Calculated properties

- CePtBi (F-43m): GGA-PBE mean atomic volume 27.1 Å^3/atom
- δ-Ni2Al3 (P-3m1): GGA-PBE mean atomic volume 13.9 Å^3/atom
- LaAu3SiAl (P2/m): GGA-PBE mean atomic volume 20.1 Å^3/atom
- monoclinic Ge2Sb2Se5 (Cm): r²SCAN mean atomic volume 26.7 Å^3/atom
- tetragonal lead(II) chloride (PbCl2) (P42/mnm): r²SCAN mean atomic volume 33.6 Å^3/atom [experimental value: PbCl2 (Pnma): volume 25.91 Å³/atom (diffraction)]
- orthorhombic ordered Sc0.75In0.25N (Cmmm), +2% uniaxial strain parallel to [001]: SevenNet-0 (machine-learned potential) mean atomic volume 11.9 Å^3/atom
- monoclinic ordered Sn0.625Ge0.375O (Cm), external pressure of 0.5 GPa: r2SCAN+rVV10 mean atomic volume 16.1 Å^3/atom
- LuSbO4 (P21212): SevenNet-0+D3(BJ) (machine-learned potential) mean atomic volume 12.5 Å^3/atom
- hexagonal BaSr2Mn3O9 (P63/mmc): PBE+U mean atomic volume 12.2 Å^3/atom
- hexagonal LaPt5 (P6/mmm), -1.5% (0001) biaxial strain: GGA-PBEsol mean atomic volume 17.9 Å^3/atom [experimental value: unstrained LaPt5 (P6/mmm): volume 18.42 Å³/atom (diffraction)]
- orthorhombic Sn2MgO3 (Cmm2): SevenNet-0 (machine-learned potential) mean atomic volume 19.4 Å^3/atom
- orthorhombic Mg7SiN6 (Ibam), +1.6% (001) biaxial strain: MACE-MPA-0+D3(BJ) (machine-learned potential) mean atomic volume 11.3 Å^3/atom
- wurtzite AlAs (P63mc): r²SCAN mean atomic volume 22.9 Å^3/atom [experimental value: AlAs (F-43m): volume 22.67 Å³/atom (diffraction)]
- In3P2As (P3m1), -0.75% biaxial strain in the (0001) plane: LDA mean atomic volume 25.3 Å^3/atom
- orthorhombic Ag3Cu3Sn2 (Pmm2): PET-OMat-S (machine-learned potential) mean atomic volume 17.1 Å^3/atom
- body-centered cubic barium metal: PET-OMAD-S (machine-learned potential) mean atomic volume 58.4 Å^3/atom [experimental value: volume 63.44 Å³/atom (300 K, diffraction)]
- α-cesium antimony chloride (P321), external pressure of 6 GPa: SevenNet-0 (machine-learned potential) mean atomic volume 27.1 Å^3/atom [experimental value: Cs3Sb2Cl9 (P321) at ambient pressure: volume 33.68 Å³/atom (diffraction)]
- orthorhombic ordered Zr0.375Ti0.625Si (Pmm2), external pressure of 2 GPa: GGA-PBE mean atomic volume 15.9 Å^3/atom
- vacancy-ordered double perovskite rubidium hexabromostannate (Fm-3m), -1.5% (110) biaxial strain: LDA mean atomic volume 29.4 Å^3/atom
- orthorhombic WTiO4 (Pmmm): r²SCAN mean atomic volume 10.9 Å^3/atom
- tetragonal BaSrZr2O6 (P4/mmm), external pressure of 4.5 GPa: PET-OMat-S (machine-learned potential) mean atomic volume 14.4 Å^3/atom
- CsCl-type MnZn, +0.8% (001) biaxial strain: MACE-MPA-0 (machine-learned potential) mean atomic volume 13.7 Å^3/atom [experimental value: unstrained MnZn (Pm-3m): volume 14.47 Å³/atom (diffraction)]
- monoclinic TiTaAl2 (C2/m), -1.5% uniaxial strain parallel to [010]: LDA mean atomic volume 15.6 Å^3/atom
- triclinic chromium dibromide (CrBr2) (P-1): SevenNet-l3i5+D3(BJ) (machine-learned potential) mean atomic volume 26.0 Å^3/atom
- Ru4Ge3Si (R3), -2% biaxial strain in the (0001) plane: GGA-PBEsol mean atomic volume 13.4 Å^3/atom
- trigonal NiPtAl3 (P3m1): GGA-PBE mean atomic volume 15.1 Å^3/atom
- Gd3Pt8Sn3 (Pnnm): PBE+U mean atomic volume 20.2 Å^3/atom
- SnSb2Te4 (I-4m2): PET-OMAD-S (machine-learned potential) mean atomic volume 32.2 Å^3/atom [experimental value: SnSb2Te4 (R-3m): volume 31.94 Å³/atom (diffraction)]
- orthorhombic PZO (PbZrO3) (Amm2), +2% (001) biaxial strain: LDA mean atomic volume 14.4 Å^3/atom [experimental value: unstrained PbZrO3 (Amm2): volume 14.36 Å³/atom (diffraction)]
- cubic Zn3NCl3 (Pm-3m): PET-OMat-S (machine-learned potential) mean atomic volume 16.7 Å^3/atom
- cubic FeCoZnSi (F-43m), external pressure of 6 GPa: GGA-PBE mean atomic volume 11.6 Å^3/atom
- PbSnO2 (R3m): GGA-PBE mean atomic volume 19.0 Å^3/atom